{"formula": "Mg4SSe2Te", "sg": "Pmm2", "xc": "MS0", "remark": "doubtful", "hole mass (harmonic mean over directions) [m_e]": 0.708}
{"formula": "Y5 Zn1", "sg": "No. 123", "xc": "r2SCAN", "lattice constant a [Å]": 3.582, "lattice constant c [Å]": 13.98, "density [g/cm³]": 4.719, "mean distance to the nearest neighbour [Å]": 3.328, "mean distance from Zn to its 8 nearest neighbours [Å]": 3.073}
{"formula": "Cu1 S4 Sb1", "sg": "No. 15", "xc": "LDA", "volume [Å³ per atom]": 21.9}
{"formula": "Be1 Mn2 O3", "sg": "No. 44", "case": "in the BeZn2O3 lattice", "xc": "PBEsol+DMFT", "theoretical band gap [eV]": 3.18}
{"formula": "B6 Ti2 Zr1", "sg": "No. 166", "xc": "LDA", "remark": "doubtful: it includes the strain energy of another functional's geometry", "formation energy [eV per atom]": -1.07}
{"formula": "Ti3Zn2Ga", "sg": "Cmmm", "xc": "PBEsol+DMFT", "largest lasting moment of a d shell in the paramagnet [μB]": 0.389, "largest instantaneous moment of a d shell [μB]": 1.728, "mass enhancement of the quasiparticles": 1.431}
{"formula": "Ga4 Mg1 O7", "sg": "No. 15", "xc": "MACE-MPA-0+D3(BJ) (machine-learned potential)", "remark": "without LO-TO splitting", "highest zone-center phonon [cm⁻¹]": 740}
{"formula": "CsCl-type BaTe", "case": "P = 3 GPa", "xc": "WC", "volume [Å³ per atom]": 33.9, "experiment": "BaTe (Fm-3m) at ambient pressure: volume 42.62 Å³/atom (diffraction)"}
{"formula": "Cd2SnO4", "sg": "Pbam", "xc": "r2SCAN", "lattice constant a [Å]": 5.587, "lattice constant b [Å]": 9.934, "lattice constant c [Å]": 3.200, "density [g/cm³]": 7.621, "mean distance to the nearest neighbour [Å]": 2.129, "shortest distance from Sn to another atom [Å]": 2.052, "experiment": "a = 5.546, b = 9.888, c = 3.193 Å (diffraction, on the paper's own axes)"}
{"formula": "L12 VRh3", "case": "-2.4% uniaxial strain parallel to [001]", "xc": "r2SCAN", "density [g/cm³]": 11.21, "mean distance to the nearest neighbour [Å]": 2.647, "shortest distance from V to its first shell of neighbours [Å]": 2.647, "longest distance from V to its first shell of neighbours [Å]": 2.689, "mean transverse strain [%]": 0.784}
{"formula": "B1 Ga5 N6", "sg": "No. 156", "xc": "DSH+SOC", "theoretical band gap [eV]": 3.78}
{"formula": "Au1 In8 Ni3", "sg": "No. 221", "xc": "LDA", "formation energy [eV per atom]": -0.20}
{"formula": "Cd5ZnSe2S2Te2", "sg": "Cm", "xc": "rev-vdW-DF2", "formation energy [eV per atom]": -0.56}
{"formula": "Cd2HgZn2Se5", "sg": "R3m", "case": "on the lattice of Cd2HgZn2S5", "xc": "DD-r²SCANH", "theoretical band gap [eV]": 1.62}
{"formula": "Nb2W5", "sg": "R-3m", "case": "+0.5% biaxial strain in the (0001) plane", "xc": "PET-MAD-S 1.6 (machine-learned potential)", "lowest optical phonon at the zone centre (negative if imaginary) [cm⁻¹]": 116.8}
{"formula": "C2H3AuClN", "sg": "P21/m", "xc": "r2SCAN", "remark": "doubtful: it includes the strain energy of another functional's geometry", "formation energy [eV per atom]": -0.11}